{"compound": "monoclinic Cu4NiCo3", "space_group": "C2", "method": "EAM (force field)", "remark": "without LO-TO splitting", "highest phonon wavenumber at q = 0 (without LO–TO splitting) [cm^-1]": 301}
{"compound": "tetragonal ordered Hf0.2Zr0.8O2", "space_group": "I4/m", "method": "SevenNet-l3i5 (machine-learned potential)", "remark": "without LO-TO splitting", "highest phonon wavenumber at q = 0 (without LO–TO splitting) [cm^-1]": 623}
{"compound": "orthorhombic NiCo2NbSi2", "space_group": "Pmn2_1", "method": "SevenNet-l3i5 (machine-learned potential)", "remark": "without LO-TO splitting", "highest phonon wavenumber at q = 0 (without LO–TO splitting) [cm^-1]": 433}
{"compound": "In2PAs", "space_group": "P-4m2", "system": "+1% biaxial strain in the (100) plane", "method": "PET-OMat-S (machine-learned potential)", "remark": "without LO-TO splitting", "highest phonon wavenumber at q = 0 (without LO–TO splitting) [cm^-1]": 277}
{"compound": "4H-Ge", "method": "DFT (PBEsol)", "remark": "without LO-TO splitting", "highest phonon wavenumber at q = 0 (without LO–TO splitting) [cm^-1]": 283, "observed": "Ge (diamond type, Fd-3m): highest zone-centre phonon 301 cm⁻¹ (Raman scattering)"}
{"compound": "InBNP", "space_group": "P3m1", "method": "DFT (LDA)", "remark": "without LO-TO splitting", "highest phonon wavenumber at q = 0 (without LO–TO splitting) [cm^-1]": 803}
{"compound": "rhombohedral ZrMg", "space_group": "R-3m", "method": "DFT (PBEsol)", "remark": "without LO-TO splitting", "highest phonon wavenumber at q = 0 (without LO–TO splitting) [cm^-1]": 232}
{"compound": "orthorhombic ordered Si0.5Ge0.5", "space_group": "Pmna", "system": "(001) plane strained biaxially by -2%", "method": "GFN1-xTB (tight binding)", "remark": "without LO-TO splitting", "highest phonon wavenumber at q = 0 (without LO–TO splitting) [cm^-1]": 454, "observed": "Si0.5Ge0.5 (diamond-type random alloy, Fd-3m): highest zone-centre phonon 490 cm⁻¹ (film, 300 K, Raman scattering)"}
{"compound": "tetragonal CoSr2TeO6", "space_group": "I4/m", "method": "PET-OMat-S (machine-learned potential)", "remark": "without LO-TO splitting", "highest phonon wavenumber at q = 0 (without LO–TO splitting) [cm^-1]": 676, "observed": "CoSr2TeO6 (P21/c): highest zone-centre phonon 753 cm⁻¹ (powder, 295 K, unpolarised Raman scattering)"}
{"compound": "orthorhombic ordered AlP0.25Sb0.75", "space_group": "Pmm2", "system": "(001) plane strained biaxially by -1%", "method": "DFT (PBEsol)", "remark": "without LO-TO splitting", "highest phonon wavenumber at q = 0 (without LO–TO splitting) [cm^-1]": 398}
{"compound": "monoclinic HfSi2GeO8", "space_group": "Pm", "method": "r2SCAN+rVV10", "remark": "without LO-TO splitting", "highest phonon wavenumber at q = 0 (without LO–TO splitting) [cm^-1]": 1065}
{"compound": "tetragonal ordered Mg0.5Cd0.5Te", "space_group": "P-4m2", "system": "ε_[001] = -2.4%, uniaxial", "method": "PET-OMat-S (machine-learned potential)", "remark": "without LO-TO splitting", "highest phonon wavenumber at q = 0 (without LO–TO splitting) [cm^-1]": 244}
{"compound": "1T-HfSe2", "space_group": "P-3m1", "method": "vdW-DF2", "remark": "without LO-TO splitting", "highest phonon wavenumber at q = 0 (without LO–TO splitting) [cm^-1]": 196}
{"compound": "rhombohedral AgAuI2", "space_group": "R3m", "method": "DFT (PBEsol)", "remark": "without LO-TO splitting", "highest phonon wavenumber at q = 0 (without LO–TO splitting) [cm^-1]": 125}
{"compound": "MgSiN2", "space_group": "P3m1", "method": "DFT (r2SCAN)", "remark": "without LO-TO splitting", "highest phonon wavenumber at q = 0 (without LO–TO splitting) [cm^-1]": 1061, "observed": "MgSiN2 (wurtzite-derived orthorhombic, Pna21): highest zone-centre phonon 1026 cm⁻¹ (powder, Raman)"}
{"compound": "tetragonal MoHfN2", "space_group": "P4/mmm", "method": "DFT (r2SCAN)", "remark": "without LO-TO splitting", "highest phonon wavenumber at q = 0 (without LO–TO splitting) [cm^-1]": 486}